Hf4Ir4Co4ZnIn3 [P-43m] by DFT (r2SCAN) => net moment 0.2 μB/atom
MnGe [P6/mmm, no. 191] by HISS => net moment 1.5 μB/atom; vs measured: MnGe (cubic B20 (FeSi type), P213): saturation moment per atom 1 μB (ceramic, high-field magnetisation)
AlCuPtMn, thin (110)-oriented layer, ca. 11 Å thick, outermost aluminum exchanged for indium by DFT (PBEsol) => net moment 1.0 μB/atom
CrNaF$_{6}$(001) [Fm$\bar{3}$m, no. 225], d$_{slab}$ = 12.2 Å by DFT (r2SCAN) => net moment 0.1 μB/atom
VZr$_{4}$CN$_{4}$ [I4mm, no. 107] by DFT (PBEsol) => net moment 0.0 μB/atom
Au$_{2}$MnMg(110) [Fm$\bar{3}$m, no. 225], d$_{slab}$ = 6.8 Å by hybrid DFT (HSE06) => net moment 1.2 μB/atom
CeRuAsO [P4/nmm] by hybrid DFT (HSE06) => net moment 0.2 μB/atom
AlCo$_{2}$Fe$_{2}$(10$\bar{1}$1) [R$\bar{3}$m, no. 166], d$_{slab}$ = 9.9 Å by DFT (PBEsol) => net moment 1.6 μB/atom